HSE06@PBE predicts that Sb2Se2Te (R-3m) (biaxial ε_∥ = -1%, (0001) plane) has a computed bandgap of 0.46 eV.
HSEsol gives PbBiO2Cl (Cmcm) a computed bandgap of 2.87 eV. As measured, PbBiO2Cl (Cmcm) has an optical gap of 2.45 eV (at an unstated temperature, by diffuse reflectance, on a powder).
HSE gives K3LiO2 (Pn-3m) (at 4 GPa) a computed bandgap of 3.25 eV.
GW (G₀W₀@PBE) predicts that YIn2GaO6 (P-6m2) has a computed bandgap of 2.32 eV.
r2SCAN0 predicts that marcasite-type RuAs2 has a computed bandgap of 1.87 eV. Measurements on it find a band gap of 0.8 eV.
PBE0@PBE gives perovskite BaSnO3 a computed bandgap of 3.31 eV. In experiments on it, the band gap is 2.95 eV (cubic perovskite, single crystal, optical transmission).
WC predicts that HfZr2GeO8 (Amm2) has a computed bandgap of 2.50 eV.
GGA-PBE gives FeCo3 (P-6m2) a computed bandgap of 0.00 eV.
GGA-PBEsol predicts that LiAlBiNbO6 (Pm) has a computed bandgap of 2.81 eV.
GGA-PBEsol predicts that ScYGaN3 (Cm) (constrained to the ScInGaN3 lattice) has a computed bandgap of 2.18 eV.
HSE gives Mo4Se5Te3 (Pm) (biaxial ε_∥ = -1.5%, (001) plane) a computed bandgap of 1.13 eV.
rev-vdW-DF2 predicts that Mo2STe3 (Imm2) (biaxial ε_∥ = +1%, (010) plane) has a computed bandgap of 0.48 eV.
GGA-PBEsol predicts that Lu2ScAlO6 (I4/m) (under an applied pressure of 9 GPa) has a computed bandgap of 3.50 eV.
PBE0@PBE gives cubic perovskite KTaO3 (biaxial ε_∥ = +0.8%, (001) plane) a computed bandgap of 4.53 eV. Measurements on unstrained KTaO3 (perovskite, Pm-3m) find a band gap of 3.5 eV.
GGA-PBE gives Ge (C2/m) (under an applied pressure of 1.5 GPa) a computed bandgap of 0.00 eV.
HSE03+SOC predicts that AlGaSb2 (P4/mmm) has a computed bandgap of 0.00 eV.
GW (G₀W₀@PBE) predicts that PbCl2 (P-3m1) has a computed bandgap of 4.25 eV. In the lab, PbCl2 (orthorhombic, Pnma) shows a band gap of 4.88 eV (298 K).
GW (G₀W₀@PBE) gives SiGe3C4 (P-43m) a computed bandgap of 2.41 eV.
r²SCAN gives CuIn4 (I4/mmm) (+3% uniaxial strain along [100]) a computed bandgap of 0.00 eV.
HSE06@PBE predicts that Ge3SiO8 (C2) (-0.8% biaxial strain in the (010) plane) has a computed bandgap of 5.50 eV.
GGA-PBEsol predicts that In2GaAlS6 (P-6m2) (under an applied pressure of 3 GPa) has a computed bandgap of 0.51 eV.
DFT-LDA gives Pb3Ti2SnO9 (Pm) a computed bandgap of 2.15 eV.
r²SCAN gives Ba3HfSn2O9 (P4/mmm) (under biaxial strain of -3% in the (001) plane, other dimensions fixed) a computed bandgap of 2.93 eV.
GW (G₀W₀@PBEsol) gives CuCl (F-43m) (on the lattice of CuBr) a computed bandgap of 1.22 eV. In experiments on unstrained CuCl (F-43m), the band gap is 3.4 eV.